VBBiO [P4/nmm, no. 129] was studied in TM, where its net magnetization equals 0.44 Bohr magnetons per atom.
SrNiPb3 [I4mm] was studied in r²SCAN-L, where its theoretical energy gap equals 0.00 eV.
PbGe4O9 [C2] (+1.2% uniaxial strain along [100]) was studied in r²SCAN, where its atomic volume equals 12.9 A^3/atom. Experimentally, unstrained PbGe4O9 (C2) has a volume of 12.59 Å³/atom (diffraction).
Within PBEsol, SnGeSTe [Pm] (-1.5% uniaxial strain along [010]) (remark: doubtful: the gap is so narrow that the bands may be inverted) is found to have an electron effective mass m* of 0.28 m0.
Within PBEsol, Ca2GaSe4 [P21/c, no. 14] is found to have an electron effective mass m* of 0.45 m0.
Within PET-OMat-S (machine-learned potential), CuPd3Au2Sn8 [Pm] is found to have a lowest optical-branch frequency at the BZ center (negative for an imaginary mode) of 27.04 cm^-1.
TaHf2Cr4Mo [Pmmm, no. 47] was studied in N12, where its heat of formation equals 0.26 eV atom⁻¹.
Sr6SnO8 [Fm-3m] was studied in HSE06, where its atomic volume equals 17.4 A^3/atom.
Zn3Cu3S5Se [P1, no. 1] was studied in SevenNet-l3i5 (machine-learned potential), where its atomic volume equals 19.5 A^3/atom.
Mo2As2P [Cm, no. 8] was studied in HISS, where its D(E) averaged from about 0.4 eV below to about 0.4 eV above E_F equals 0.200 states/eV per atom.
Within PBEsol, VRh [Cmmm, no. 65] (-3% biaxial strain parallel to (001)) is found to have a D(E) averaged from about 0.2 eV below to about 0.2 eV above E_F of 0.788 states/eV per atom, a ⟨v_F⟩ of 2.621 10⁵ m/s, an energy difference ΔE with respect to the unstrained lattice of 37.20 meV atom⁻¹ and an average in-plane stress (tensile positive) of -15.01 GPa.
Within HSE06+BSE, scheelite-type SrZnF4 (+1.5% biaxial strain parallel to (100)) is found to have a binding energy of the first direct exciton of 1.670 eV, a lowest optically allowed excitonic transition energy of 5.886 eV, an onset energy of strong light absorption (abs. coeff. 10/μm) of 5.748 eV, a R(589 nm) of 4.200 % and a refractive index n (λ = 589 nm) of 1.516. In the lab, unstrained SrZnF4 (I41/a) shows a refractive index of 1.455 (at 589 nm, mean index of uniaxial crystal).
PbSn4S2Te3 [I4/mmm, no. 139] was studied in PBEsol (remark: without LO-TO splitting), where its highest optical phonon frequency at Γ equals 201 cm^-1.
Within PBEsol, Sr2Y2O2S3 [C2/m] (remark: doubtful) is found to have an electron effective mass m* of 0.73 m0.
Within MGGAC, ordered Zn0.8Hg0.2Se0.2Te0.8 [P1, no. 1] is found to have a hole eff. mass (directional harmonic avg.) of 0.291 m0.
Within PET-OMat-S (machine-learned potential), Mg2Ni [Fm-3m] is found to have a heat of formation of 0.05 eV atom⁻¹. In experiments on Mg2Ni (hexagonal, P6222), the formation enthalpy is -0.179 eV/atom (298 K).
Within r²SCAN+D3(BJ), C6HF2N3O6 [C2, no. 5] (under 1.5 GPa) is found to have an atomic volume of 11.2 A^3/atom.
Within PBEsol, LaYAl2O6 [Imm2, no. 44] (under 9 GPa) is found to have an electron effective mass m* of 0.73 m0.
Within HISS, Y3MnAl3SiGe [P-6] (spins alternating (0001) planes) is found to have a theoretical energy gap of 0.00 eV.
Within LDA, ordered CoAl0.5In0.5 [P-3m1, no. 164] is found to have a D(E) averaged from about 0.4 eV below to about 0.4 eV above E_F of 0.676 states/eV per atom, a spin polarisation in the vicinity of the Fermi level of 0.94 % and a maximum site-projected spin moment of 0.321 Bohr magnetons.
Within LDA, Ca2FeN2 [C2/m, no. 12] (remark: not the ground state; doubtful: the average over energy may be far from the value at the Fermi level itself, and can even change the other way) is found to have a D(E) averaged from about 0.2 eV below to about 0.2 eV above E_F of 0.416 states/eV per atom.
platinum monosulfide [P42/m, no. 84] (+1% biaxial strain parallel to (100)) was studied in HSE06, where its theoretical energy gap equals 1.15 eV. When unstrained PtS (tetragonal, B17, P42/mmc) is measured, the optical gap is 0.8 eV (polycrystal).
Within MACE-MPA-0 (machine-learned potential), Ti7Rh6 [R-3m, no. 166] is found to have a heat of formation of -0.58 eV atom⁻¹.
Within PBEsol, Au2Cu3 [R-3m, no. 166] is found to have a D(E) averaged from about 0.2 eV below to about 0.2 eV above E_F of 0.303 states/eV per atom.